Measurements on C8H7BrO2 (P-1) at ambient pressure find a volume of 10.70 Å³/atom (173 K, diffraction). Within rVV10, C₈H₇BrO₂ in P1̄ (under 2 GPa pressure) (remark: doubtful: the cell isn't fully relaxed) is found to have a volume of 9.4 Å³ per atom.